Calculated properties

We ran RPBE on Cu₃Ni₂ (R-3m) (remark: doubtful: it includes the strain energy of another functional's geometry) and found that its heat of formation is 0.03 eV/atom. When InN₅Sc₂Y₂ (Immm) is calculated with DFT (PBEsol), the heat of formation is -1.51 eV/atom. We ran r2SCAN meta-GGA on CHf₃N₃Zr (Amm2) and found that its heat of formation is -1.76 eV/atom. When Br₂MgNa₄Te₂ (I4/mmm) is calculated with PET-MAD-S 1.6 (machine-learned potential), the heat of formation is -1.33 eV/atom. We ran r2SCAN meta-GGA on CN₂Nb₂Ta (Imm2) and found that its heat of formation is -1.01 eV/atom. When ordered Mg₀.₅Zn₀.₅O (P3m1) is calculated with SevenNet-l3i5+D3(BJ) (machine-learned potential), the heat of formation is -2.08 eV/atom. We ran PBE+D3(BJ) on NbSnS4 (P2/m) and found that its heat of formation is -0.77 eV/atom. We ran PET-OMat-S (machine-learned potential) on Mo₂Si₈TaTi (C222) and found that its heat of formation is -0.49 eV/atom. When Na₅O₆Re (C2/m) is calculated with DFT (PBEsol), the heat of formation is -1.76 eV/atom. We ran DFT (PBE) on NbAs2 (C2/m) (remark: doubtful: it includes the strain energy of another functional's geometry) and found that its heat of formation is -0.53 eV/atom. When an isolated sheet of BiSbSnTe₄ is calculated with PET-MAD-S 1.6 (machine-learned potential), the heat of formation is -0.21 eV/atom. When rutile-type ruthenium dioxide is calculated with DFT (PBE) (remark: doubtful: it includes the strain energy of another functional's geometry), the heat of formation is -1.00 eV/atom. In experiments on RuO2 (P42/mnm), the formation enthalpy is -305.1 kJ/mol (298 K, Kubaschewski thermochemical tables). We ran MACE-MPA-0 (machine-learned potential) on luzonite Al₀.₂₅Ga₀.₇₅As (P-43m) and found that its heat of formation is -0.39 eV/atom. We ran PET-MAD-S 1.6+D3(BJ) (machine-learned potential) on MgSbSe3 (R-3) and found that its heat of formation is -0.60 eV/atom. When MgS₃SeZn₃ (Amm2) is calculated with MACE-MPA-0+D3(BJ) (machine-learned potential), the heat of formation is -0.97 eV/atom. We ran DFT (PBEsol) on NiRh3Cu2Al2 (Fmm2) and found that its heat of formation is -0.30 eV/atom. When hexagonal niobium disilicide is calculated with rSCAN (remark: doubtful: it includes the strain energy of another functional's geometry), the heat of formation is -0.53 eV/atom. In experiments on it, the formation enthalpy is -138.2 kJ/mol. When Mg2Si (Fm-3m) is calculated with DFT (PBEsol), the heat of formation is -0.15 eV/atom. When it is measured, the formation enthalpy is -67 kJ/mol. We ran PET-OMat-S (machine-learned potential) on S₂Se₂SnZr (P2/m) (remark: doubtful: it includes the strain energy of another functional's geometry) and found that its heat of formation is -0.85 eV/atom. We ran WC on BaO₆SrTiZr (F-43m) and found that its heat of formation is -3.29 eV/atom. We ran DFT (PBEsol) on GeSi₃Sn₂ (I-4m2) and found that its heat of formation is 0.13 eV/atom. We ran MACE-MPA-0 (machine-learned potential) on orthorhombic magnesium germanium nitride and found that its heat of formation is -0.65 eV/atom. When CuSn₄ (Ccce) is calculated with DFT (PBE) (remark: doubtful: it includes the strain energy of another functional's geometry), the heat of formation is 0.04 eV/atom. We ran DFT-LDA on B₃GaIn₂N₆ (P-6) (remark: doubtful: it includes the strain energy of another functional's geometry) and found that its heat of formation is -0.42 eV/atom. We ran PET-MAD-S 1.6 (machine-learned potential) on PbSe₅Sn₄ (I4/mmm) and found that its heat of formation is -0.47 eV/atom. We ran optB88-vdW on molybdomenite (lead selenite) and found that its heat of formation is -1.01 eV/atom. Experiment gives it a formation enthalpy of -532.08 kJ/mol, or -1.1029 eV/atom (single crystal, 298 K, solution calorimetry). We ran PBE+D3(BJ) on S₅Se₃Sn₃Zr (P1) and found that its heat of formation is -0.69 eV/atom. We ran SevenNet-0+D3(BJ) (machine-learned potential) on beta-NOTa (P2₁/c) and found that its heat of formation is -2.03 eV/atom. We ran PET-OMAD-S (machine-learned potential) on PdSn4 (Ccce) and found that its heat of formation is -0.29 eV/atom. In experiments on PdSn4 (Ccce), the formation enthalpy is -135 kJ/mol. When Ca2MgCdF8 (Pmm2) is calculated with DFT (PBE), the heat of formation is -3.37 eV/atom. We ran r2SCAN meta-GGA on Mg₂S₃SeZn₂ (Pmm2) and found that its heat of formation is -1.26 eV/atom. When ordered Sn₀.₅Si₀.₅O₂ (Pmn2₁) is calculated with DFT (PBE), the heat of formation is -1.96 eV/atom.